First-principles data

r2SCAN+rVV10 run on NpOBr in R-3m finished: magnetic moment per atom = 0.00 μB per atom
r2SCAN+rVV10 run on C12H10CdCl2N2O6 in P21/c finished: formation enthalpy = -0.47 eV atom⁻¹
DFT (r2SCAN) run on AlMo4S8 (aluminum molybdenum sulfide) in R3m finished: magnetic moment per atom = 0.08 μB per atom
r2SCAN+rVV10 run on LaSb2P in Pm finished: average volume per atom = 27.5 Å3/atom
DFT (r2SCAN) run on RbNa(BH4)2 in P3m1 finished: energy offset between the first and second valence bands = 0.00 eV
hybrid DFT (HSE06) run on hilgardite-type Ba2B5O9Cl finished: calculated VBM–CBM gap = 6.97 eV [lab value: optical gap 6.56 eV (powder, 300 K, UV-vis-NIR diffuse reflectance)]
r2SCAN+rVV10 run on elemental selenium in P3221 finished: calculated VBM–CBM gap = 1.33 eV [lab value: Se (hexagonal, P3121): band gap 1.77 eV]
r2SCAN+rVV10 run on C24H40O2 in P-1 finished: electron band mass = 9.40 mₑ
DFT (r2SCAN) run on β-zinc(II) oxalate finished: stiffness coefficient c11 = 287 GPa, stiffness coefficient c12 = 35.5 GPa, stiffness coefficient c13 = 51.9 GPa, stiffness coefficient c22 = 46.1 GPa, stiffness coefficient c23 = 28.0 GPa, stiffness coefficient c33 = 67.2 GPa
r2SCAN+U+rVV10 shifted to the HSE06 gap run on Rb2CrBr4Cl2 in Cmme finished: refractive index n_a at 589 nm = 1.63, index of refraction along b at a wavelength of 589 nm = 1.94, refractive index along the c axis at 589 nm = 1.71
r2SCAN+rVV10 run on BiIn4Te3 (bismuth indium telluride) in I4/mmm finished: stiffness coefficient c11 = 95.5 GPa, stiffness coefficient c12 = 27.2 GPa, stiffness coefficient c13 = 28.0 GPa, stiffness coefficient c33 = 96.8 GPa, stiffness coefficient c44 = 16.5 GPa, stiffness coefficient c66 = 17.0 GPa
DFT (r2SCAN) run on PdTi2S4 in C2/m finished: resistivity × MFP, worst axis = 72.4 ×10⁻¹⁶ Ω m²
DFT (r2SCAN) run on K2Ag intermetallic in P6/mmm finished: K 3p PDOS per atom integrated over occupied states = 6.0, occupied K 3p band center relative to the Fermi level = -16.48 eV, Ag 4d PDOS per atom integrated over occupied states = 10, occupied Ag 4d band center relative to the Fermi level = -4.40 eV
hybrid DFT (HSE06) run on Mn3Fe2O8 in Pmn21 finished: calculated E_g (direct) = 0.57 eV
DFT (r2SCAN) run on W2OsB2 (tungsten osmium boride) in Pnnm finished: stiffness coefficient c11 = 564 GPa, stiffness coefficient c12 = 233 GPa, stiffness coefficient c13 = 277 GPa, stiffness coefficient c22 = 622 GPa, stiffness coefficient c23 = 263 GPa, stiffness coefficient c33 = 554 GPa
r2SCAN+rVV10 run on dicesium sulfide in Pnma finished: calculated E_g (direct) = 2.84 eV